Simulation summary

Calculations on Sc4AlSeS2 (P2/m) with r2SCAN+rVV10 yield an average DOS within approximately ±0.2 eV of the Fermi level of 0.409 states/eV per atom.

Calculations on iron monoaluminide (Pnma) with SevenNet-0 (machine-learned potential) yield a volume of 12.4 Å3/atom. As measured, FeAl (Pm-3m) has a volume of 12.32 Å³/atom (diffraction).

With hybrid DFT (HSE06), we obtain for Lu3RuGa2Zn3 (P-62m) (remark: without LO-TO splitting) a highest Γ-point phonon frequency of 182 1/cm.

Calculations on SnCl3Br (Pmn2_1) (at 0.5 GPa) with TASK yield a hole effective mass (harmonic mean over directions) of 2.480 m_e.

With DFT (LDA), we obtain for MgPdNiIn (F-43m) an average DOS within approximately ±0.2 eV of the Fermi level of 0.467 states/eV per atom and a mean Fermi velocity ⟨vF⟩ of 7.443 10⁵ m/s.

Calculations on Cs2CrClBr5 (I4mm) (spins alternating (001) planes) with DFT (PBEsol) yield an average DOS within approximately ±0.4 eV of the Fermi level of 0.937 states/eV per atom, a max. atomic spin moment ms of 2.208 μB and a total energy with respect to the ferromagnetically initialized calculation of 10.20 meV per Cr atom.

Calculations on Ta7Li6 (R-3m) with PET-OMAD-S (machine-learned potential) (remark: without LO-TO splitting) yield a highest Γ-point phonon frequency of 607 1/cm.

Calculations on NiAg2CuIn2 (P3m1) with DFT (LDA) (remark: doubtful: it includes the strain energy of another functional's geometry) yield an E_form of 0.03 eV per atom.

With hybrid DFT (HSE06), we obtain for Ta4Ir5Bi5 (I-4) (on the lattice of Ta4Ir5Sb5) a calculated lowest direct band-gap energy E_dir of 1.899 eV.

With DFT (r2SCAN), we obtain for NbMoB2 (Amm2) an average DOS within approximately ±0.2 eV of the Fermi level of 0.373 states/eV per atom and a mean Fermi velocity ⟨vF⟩ of 5.736 10⁵ m/s.

With OFR2, we obtain for Mg3TeSe2 (Immm) (-1% biaxial strain in the (010) plane) a me* of 0.28 m_e.

Calculations on Y6IrO12 (R-3) with LAK yield a max. atomic spin moment ms of 1.806 μB.

With rMS-RPBEl, we obtain for Ir3CuAl6 (P3m1) (on the lattice of Ni3CuAl6) an average DOS within approximately ±0.2 eV of the Fermi level of 0.374 states/eV per atom.

Calculations on Ag7In (Fm-3m) with DFT (r2SCAN) yield a bulk modulus of 99 GPa.

Calculations on Zr3TiC2Ga2 (P3m1) with DFT (r2SCAN) yield a second-order elastic constant C33 of 238.8 GPa, a second-order elastic constant C44 of 92.08 GPa, a Hill-averaged Poisson ratio of 0.212, a speed of sound (longitudinal, polycrystalline) of 6.548 km/s, a transverse elastic wave velocity in the polycrystal of 3.958 km/s and a Debye temperature from elastic constants of 514.9 K.

Calculations on chromium disulfide (Fmm2) with HSE06+D3(BJ) yield a calculated lowest direct band-gap energy E_dir of 1.349 eV.

Calculations on Mg2Fe3Ga (R-3m) with PBEsol+SOC yield an average DOS within approximately ±0.2 eV of the Fermi level of 0.913 states/eV per atom, a max. atomic spin moment ms of 2.051 μB and a maximum absolute site-resolved orbital moment m_orb of 0.048 μB.

Calculations on Fe2As2O7 (P2_1/c) (on the lattice of Fe2P2O7) with DFT (r2SCAN) yield a magnetic moment per atom of 0.73 μB/atom.

Calculations on Pb4H6Cl10Si4 (P-1) with rVV10 yield a volume of 25.2 Å3/atom.

Calculations on Ag5Li3 (P4/mmm) (+0.5% biaxial strain in the (110) plane) with DFT (r2SCAN) yield an average DOS within approximately ±0.2 eV of the Fermi level of 0.325 states/eV per atom, a ΔE vs. the undeformed cell of 0.004 meV per atom and an average in-plane normal stress (+ tensile, − compressive) of 0.165 GPa.

Calculations on NbCrN (P4/nmm) (+1% uniaxial strain along [110]) with PBEsol+DMFT yield a largest local d moment surviving at long times in the paramagnet of 0.130 μB, a maximum short-time (τ = 0) d-shell moment of 1.918 μB and a mass enhancement m*/m of 1.224.

Calculations on AlB2-type MgB2 (P6/mmm) with DFT (LDA) yield an average DOS within approximately ±0.2 eV of the Fermi level of 0.233 states/eV per atom and a mean Fermi velocity ⟨vF⟩ of 8.443 10⁵ m/s.

With SCAN, we obtain for LiLuS2 (R-3m) (-3% biaxial strain in the (0001) plane) a me* of 0.42 m_e.

Calculations on NbCoCu4 (F-43m) (-3% biaxial strain in the (001) plane) with DFT (r2SCAN) (remark: doubtful: the average over energy may be far from the value at the Fermi level itself, and can even change the other way) yield an average DOS within approximately ±0.2 eV of the Fermi level of 0.372 states/eV per atom.

Calculations on Ag2ZnSiSe2Te2 (C2) (+2% uniaxial strain along [100], other dimensions held) with DFT (r2SCAN) yield a me* of 0.11 m_e.

With hybrid DFT (HSE06), we obtain for stannite Cu2HgSiTe4 (I-42m) (+2% uniaxial strain along [100]) a volume of 28.3 Å3/atom.

With DFT (PBEsol), we obtain for ZnSbAs (P3m1) (on the lattice of HgSbAs) a calculated energy band gap of 0.00 eV.

With HSE12, we obtain for Pb4Sn3S7 (Imm2) (-3% uniaxial strain along [100]) a volume of 25.3 Å3/atom.

With DFT (PBEsol), we obtain for Hf5C4N (R-3m) a second-order elastic constant C33 of 494.4 GPa, a second-order elastic constant C44 of 207.1 GPa, a Hill-averaged Poisson ratio of 0.190, a speed of sound (longitudinal, polycrystalline) of 6.287 km/s, a transverse elastic wave velocity in the polycrystal of 3.891 km/s and a Debye temperature from elastic constants of 556.6 K.

Calculations on güggenite (MgCu2O3) (+4.5% shear strain between [001] and [010]) with DFT (PBEsol) yield an average DOS within approximately ±0.4 eV of the Fermi level of 0.359 states/eV per atom, a ΔE vs. the undeformed cell of 2.127 meV per atom and a shear stress τ of 1.535 GPa.

Calculations on Cd3Zn3S4Se2 (C2/m) with MACE-MPA-0+D3(BJ) (machine-learned potential) yield a minimum optical phonon frequency ω_min at the Γ point (imaginary modes negative) of 41.25 1/cm.

Calculations on MnTiZr6 (P-6m2) with DFT (PBEsol) yield a magnetic moment per atom of 0.49 μB/atom.